First-principles data

Task: estimate the DFT (r2SCAN) result for TiMo6 (space group Fmmm).
Answer: theoretical density 9.437 g/cm^3, mean NN distance 2.714 Å, a-axis length 3.150 Å, b-axis length 4.483 Å, cell length c 31.08 Å and mean Ti-site bond distance (CN = 8) 2.738 Å

Q: What does DFT (PBEsol) give for rhombohedral YbLiO$_{2}$ (space group R$\bar{3}$m)?
A: The theoretical density is 7.759 g/cm^3, the mean NN distance is 2.229 Å, the a-axis length is 3.255 Å, the cell length c is 14.83 Å and the mean O-site bond distance (CN = 6) is 2.250 Å.

Q: What does hybrid DFT (HSE06) give for cubic CdMgRb$_{2}$F$_{6}$ (space group Fm$\bar{3}$m) (+1% (001) biaxial strain)?
A: The theoretical density is 4.483 g/cm^3, the mean NN distance is 2.237 Å, the minimum first-shell distance around Rb is 3.017 Å, the largest Rb–ligand distance in the first coordination shell is 3.041 Å and the perpendicular strain ε$_{⊥}$ along the (001) normal is -0.645 %.

Task: estimate the DFT (PBEsol) result for Fe5GaSn2 (space group I4/mmm).
Answer: theoretical density 9.256 g/cm^3, mean NN distance 2.584 Å, a-axis length 5.706 Å, cell length c 6.462 Å and mean Sn-site bond distance (CN = 8) 2.584 Å

Task: estimate the hybrid DFT (HSE06) result for triclinic AuAgBaSiTe$_{3}$Se (space group P1).
Answer: theoretical density 6.089 g/cm^3, mean NN distance 2.601 Å, a-axis length 6.817 Å, b-axis length 6.887 Å, cell length c 7.037 Å and Ba-site bond distance averaged over the first neighbor shell 3.507 Å

Q: What does DFT (PBEsol) give for monoclinic PbCu$_{2}$S$_{3}$ (space group Cc)?
A: The theoretical density is 5.790 g/cm^3, the mean NN distance is 2.315 Å, the a-axis length is 6.750 Å, the b-axis length is 11.64 Å, the cell length c is 6.675 Å and the interaxial angle β in the conventional cell is 109.7 degrees.

Q: What does DFT (r2SCAN) give for NiCo2S4 (space group Fd-3m) (-2% biaxial strain in the (001) plane)?
A: The theoretical density is 5.163 g/cm^3, the mean NN distance is 2.162 Å, the minimum first-shell distance around Ni is 2.138 Å, the largest Ni–ligand distance in the first coordination shell is 2.138 Å and the perpendicular strain ε$_{⊥}$ along the (001) normal is 1.750 %.

Task: estimate the DFT (PBEsol) result for MnIr2In4 (space group R-3m) (remark: not the ground state).
Answer: theoretical density 11.59 g/cm^3, mean NN distance 2.718 Å, a-axis length 4.532 Å, cell length c 21.71 Å and In-site bond distance averaged over the first neighbor shell 2.927 Å

Task: estimate the DFT (PBEsol) result for orthorhombic Ru$_{4}$AgCo$_{2}$ (space group Imm2).
Answer: theoretical density 11.51 g/cm^3, mean NN distance 2.556 Å, a-axis length 2.655 Å, b-axis length 3.651 Å, cell length c 18.75 Å and mean Co-site bond distance (CN = 12) 2.628 Å

Q: What does r2SCAN+rVV10 give for trigonal Re$_{2}$Se$_{3}$Te (space group P3m1)?
A: The theoretical density is 9.283 g/cm^3, the mean NN distance is 2.543 Å, the a-axis length is 3.438 Å, the cell length c is 12.88 Å and the mean Re-site bond distance (CN = 6) is 2.561 Å.

Q: What does DFT (PBEsol) give for ZrRuCoAl (space group F-43m)?
A: The theoretical density is 8.076 g/cm^3, the mean NN distance is 2.648 Å, the a-axis length is 6.116 Å and the mean Co-site bond distance (CN = 8) is 2.648 Å.

Task: estimate the DFT (PBEsol) result for Co (space group P4132) (-3.6% biaxial strain in the (001) plane).
Answer: theoretical density 9.546 g/cm^3, mean NN distance 2.284 Å, minimum first-shell distance around Co 2.216 Å, largest Co–ligand distance in the first coordination shell 2.637 Å and perpendicular strain ε$_{⊥}$ along the (001) normal 4.068 %
Experiment gives unstrained Co (α, hexagonal, P63/mmc) a density of 8.9 g/cm³.

Q: What does DFT (r2SCAN) give for rock-salt BeO?
A: The theoretical density is 3.489 g/cm^3, the mean NN distance is 1.812 Å, the a-axis length is 3.624 Å and the mean Be-site bond distance (CN = 6) is 1.812 Å.
Measurements on BeO (alpha, hexagonal, P63mc) find a density of 3 g/cm³.

Task: estimate the DFT (r2SCAN) result for Ni6Se (space group R-3m).
Answer: theoretical density 9.180 g/cm^3, mean NN distance 2.359 Å, a-axis length 3.973 Å, cell length c 17.12 Å and mean Ni-site bond distance (CN = 14) 2.597 Å

Task: estimate the DFT (PBEsol) result for hexagonal V$_{3}$AlC$_{2}$N$_{2}$ (space group P$\bar{6}$m2).
Answer: theoretical density 5.400 g/cm^3, mean NN distance 2.074 Å, a-axis length 2.807 Å, cell length c 10.45 Å and mean Al-site bond distance (CN = 6) 2.067 Å

Q: What does r2SCAN+rVV10 give for GaBiSe (space group R-3m)?
A: The theoretical density is 7.726 g/cm^3, the mean NN distance is 2.714 Å, the a-axis length is 3.769 Å, the cell length c is 37.50 Å and the mean Se-site bond distance (CN = 4) is 2.810 Å.

Task: estimate the DFT (r2SCAN) result for tetragonal W$_{2}$Ta$_{5}$ (space group I4/mmm).
Answer: theoretical density 17.34 g/cm^3, mean NN distance 2.813 Å, a-axis length 3.242 Å, cell length c 23.19 Å and Ta-site bond distance averaged over the first neighbor shell 2.940 Å

Q: What does DFT (PBEsol) give for tetragonal CaK$_{2}$H$_{4}$ (space group I4/mmm)?
A: The theoretical density is 1.522 g/cm^3, the mean NN distance is 2.340 Å, the a-axis length is 4.366 Å, the cell length c is 14.00 Å and the mean Ca-site bond distance (CN = 6) is 2.212 Å.

Task: estimate the DFT (PBEsol) result for Y3LuTe2SeS (space group Pm).
Answer: theoretical density 6.861 g/cm^3, mean NN distance 2.782 Å, a-axis length 7.081 Å, b-axis length 4.036 Å, cell length c 7.222 Å and interaxial angle β in the conventional cell 108.7 degrees

Task: estimate the DFT (r2SCAN) result for triclinic CdZnZr$_{4}$C (space group P$\bar{1}$).
Answer: theoretical density 6.887 g/cm^3, mean NN distance 2.380 Å, a-axis length 6.095 Å, b-axis length 6.789 Å, cell length c 7.047 Å and mean C-site bond distance (CN = 6) 2.288 Å

Task: estimate the DFT (r2SCAN) result for tetragonal NbAlC$_{2}$ (space group P4/mmm).
Answer: theoretical density 5.682 g/cm^3, mean NN distance 2.190 Å, a-axis length 3.096 Å, cell length c 4.386 Å and mean Al-site bond distance (CN = 6) 2.191 Å

Q: What does DFT (r2SCAN) give for Rh4Ru5 (space group I4/mmm)?
A: The theoretical density is 12.39 g/cm^3, the mean NN distance is 2.652 Å, the a-axis length is 8.051 Å, the cell length c is 3.791 Å and the mean Ru-site bond distance (CN = 12) is 2.678 Å.

Task: estimate the DFT (PBEsol) result for L12 PuPd3 (space group Pm-3m) (remark: not the ground state).
Answer: theoretical density 13.81 g/cm^3, mean NN distance 2.882 Å, a-axis length 4.076 Å and mean Pd-site bond distance (CN = 12) 2.882 Å
In experiments on it, a = 4.111 Å (polycrystal, X-ray diffraction).

Q: What does r2SCAN+rVV10 give for orthorhombic ReWTe$_{4}$ (space group Cmm2)?
A: The theoretical density is 9.042 g/cm^3, the mean NN distance is 2.693 Å, the a-axis length is 3.413 Å, the b-axis length is 15.13 Å, the cell length c is 6.260 Å and the mean Re-site bond distance (CN = 6) is 2.713 Å.

Q: What does DFT (r2SCAN) give for orthorhombic Ga$_{2}$SrBaCl$_{10}$ (space group Imm2)?
A: The theoretical density is 3.268 g/cm^3, the mean NN distance is 2.497 Å, the a-axis length is 6.607 Å, the b-axis length is 18.06 Å, the cell length c is 6.122 Å and the Cl-site bond distance averaged over the first neighbor shell is 2.642 Å.

Q: What does DFT (PBEsol) give for orthorhombic Co$_{4}$HfSc$_{3}$ (space group Pmmm) (collinear AFM, moments changing sign from one (010) plane to the next)?
A: The theoretical density is 7.782 g/cm^3 and the mean NN distance is 2.642 Å.

Q: What does DFT (PBEsol) give for cubic Ba$_{2}$LiO$_{6}$I (space group Fm$\bar{3}$m)?
A: The theoretical density is 6.212 g/cm^3, the mean NN distance is 2.121 Å, the a-axis length is 8.140 Å and the mean Li-site bond distance (CN = 6) is 2.174 Å.

Q: What does DFT (PBEsol) give for Mn4Ru3Al (space group Immm)?
A: The theoretical density is 9.158 g/cm^3, the mean NN distance is 2.474 Å, the a-axis length is 4.157 Å, the b-axis length is 4.304 Å, the cell length c is 11.14 Å and the mean Ru-site bond distance (CN = 14) is 2.715 Å.

Task: estimate the DFT (r2SCAN) result for tetragonal MgLa$_{2}$BaS$_{5}$ (space group I4/mcm).
Answer: theoretical density 4.436 g/cm^3, mean NN distance 2.655 Å, a-axis length 8.020 Å, cell length c 13.96 Å and mean Mg-site bond distance (CN = 4) 2.364 Å

Q: What does DFT (r2SCAN) give for AgCu2PbSe4 (space group I-42m)?
A: The theoretical density is 6.396 g/cm^3, the mean NN distance is 2.461 Å, the a-axis length is 5.793 Å, the cell length c is 11.73 Å and the mean Pb-site bond distance (CN = 4) is 2.711 Å.

Task: estimate the DFT (PBEsol) result for cubic ReKF$_{6}$ (space group Fm$\bar{3}$m) (uniaxially strained by +1% along [110]).
Answer: theoretical density 3.072 g/cm^3, mean NN distance 1.981 Å, minimum first-shell distance around F 1.890 Å, largest F–ligand distance in the first coordination shell 1.890 Å and mean lateral strain ε$_{lat}$ -0.450 %

Task: estimate the r2SCAN+rVV10 result for ZnS (space group Cmcm).
Answer: theoretical density 4.406 g/cm^3, mean NN distance 2.418 Å, a-axis length 3.461 Å, b-axis length 12.19 Å, cell length c 3.481 Å and mean Zn-site bond distance (CN = 5) 2.470 Å
Experimentally, ZnS (phase not stated) has a density of 4100 kg/m³ (Ag-activated scintillator).